Formula; Symmetry; System; Functional; Least direct gap by G0W0 from HSE06 [eV]; Excess of the least direct gap over the band gap by G0W0 from HSE06 [eV]; measured
HgCd4Te5; R3m; start: HSE06; G₀W₀@HSE06; 1.31; 0.00; HgCd4Te5 (alloy, F-43m): band gap 1.05 eV (300 K, optical transmission)
Ge3TeSe2; C2/m, no. 12; start: HSE06; G₀W₀@HSE06; 0.52; 0.20; -
PtSnTe; P213, no. 198; start: HSE06; G₀W₀@HSE06; 0.68; 0.28; -
Ag2HgSiSe4; I-42m; start: HSE06; G₀W₀@HSE06; 1.23; 0.06; -
Ag2HgGeTeS3; Cm, no. 8; start: HSE06; G₀W₀@HSE06; 1.12; 0.06; -
zinc blende CdS; F-43m, no. 216; start: HSE06; G₀W₀@HSE06; 2.66; 0.00; band gap 2.42 eV (sphalerite, 298 K)
Hg4BeSe5; I-4, no. 82; start: HSE06; G₀W₀@HSE06; 0.84; 0.00; -
Sr2OCl2; Ibam, no. 72; start: HSE06; G₀W₀@HSE06; 6.23; 0.03; -
In5SnSb3Te; P1, no. 1; start: HSE06; G₀W₀@HSE06; 0.29; 0.00; -
TlAg23S8F8; P1, no. 1; start: HSE06; G₀W₀@HSE06; 1.94; 0.24; -
CdIn4As4S; R3m; start: HSE06; G₀W₀@HSE06; 0.59; 0.00; -
CuSn12Si16P3; P1, no. 1; start: HSE06; G₀W₀@HSE06; 0.42; 0.05; -